Simulation summary

Task: estimate the DFT-PBEsol result for orthorhombic BVS4 [Cmmm] (under 15 GPa pressure).
Answer: magnetic moment 0.0 μ_B/atom

Task: estimate the DFT-PBEsol result for orthorhombic BaMnPbBi [Imm2] (under uniaxial strain of +3.6% in the [001] direction).
Answer: magnetic moment 0.0 μ_B/atom

Task: estimate the DFT-PBE result for Co5Pt3Ni2 [P4/mmm].
Answer: magnetic moment 1.1 μ_B/atom

Q: What does DFT (LDA) give for B2 CoFe [Pm-3m]?
A: The magnetic moment is 2.2 μ_B/atom.
Experiment gives it a saturation moment per atom of 2.42 μB (magnetization).

Task: estimate the DFT-r2SCAN result for Ag2CoVO4 [P2/c].
Answer: magnetic moment 0.5 μ_B/atom

Task: estimate the DFT-PBE result for trigonal NbW3CrN5 [P3m1] (ε_biax = -1.5% in the (0001) plane, all other strains zero).
Answer: magnetic moment 0.0 μ_B/atom

Q: What does DFT-r2SCAN give for orthorhombic TaZrTi2O8 [Cmm2]?
A: The magnetic moment is 0.1 μ_B/atom.

Task: estimate the DFT-PBEsol result for cubic Pb2NiWO6 [Fm-3m] (+2% axial strain along [001] at fixed cross-section).
Answer: magnetic moment 0.2 μ_B/atom

Q: What does DFT-r2SCAN give for Fe2Pt2Pd3 [I4/mmm]?
A: The magnetic moment is 1.1 μ_B/atom.

Q: What does DFT-PBE give for tetragonal CrVCN [P4/mmm] (remark: doubtful)?
A: The magnetic moment is 0.3 μ_B/atom.

Q: What does DFT (LDA) give for L10-ordered MnGa (+1.5% biaxial strain parallel to (001))?
A: The magnetic moment is 1.3 μ_B/atom.

Q: What does LDA+U give for Cu2CoMnO4 [I-4m2] (+1% biaxial strain in the (001) plane)?
A: The magnetic moment is 0.9 μ_B/atom.

Task: estimate the DFT (LDA) result for MnZn3 [P4/mmm] (+1.6% biaxial strain in the (001) plane).
Answer: magnetic moment 0.0 μ_B/atom

Task: estimate the DFT-PBE result for trigonal Hg2Mn2SeTe3 [P3m1].
Answer: magnetic moment 0.7 μ_B/atom

Q: What does DFT-PBEsol give for FeCoB [Cm]?
A: The magnetic moment is 0.9 μ_B/atom.

Task: estimate the r2SCAN+rVV10 result for orthorhombic Mn3AuZn2 [Cmmm].
Answer: magnetic moment 1.9 μ_B/atom

Task: estimate the WC result for tetragonal FeCo4Ni3 [P-4m2].
Answer: magnetic moment 1.4 μ_B/atom

Task: estimate the DFT-r2SCAN result for monoclinic Rb3Ni2O4 [Cc].
Answer: magnetic moment 0.0 μ_B/atom

Q: What does DFT-r2SCAN give for orthorhombic RbCdCoF5 [Imma]?
A: The magnetic moment is 0.0 μ_B/atom.

Task: estimate the PBE+U result for triclinic Ba5ZrV4O15 [P1].
Answer: magnetic moment 0.2 μ_B/atom

Q: What does DFT-PBE give for Co2Ni2Cu4Al7 [P3m1] (-3.6% biaxial strain in the (0001) plane, other dimensions held)?
A: The magnetic moment is 0.2 μ_B/atom.

Q: What does DFT-PBE give for orthorhombic TiVO4 [Pnc2] (-2.4% biaxial strain parallel to (100))?
A: The magnetic moment is 0.2 μ_B/atom.

Task: estimate the DFT-PBE result for monoclinic LaYCo4P4 [C2/m].
Answer: magnetic moment 0.3 μ_B/atom

Task: estimate the DFT-PBEsol result for tetragonal Ru2PtNi9 [P4/mmm].
Answer: magnetic moment 0.7 μ_B/atom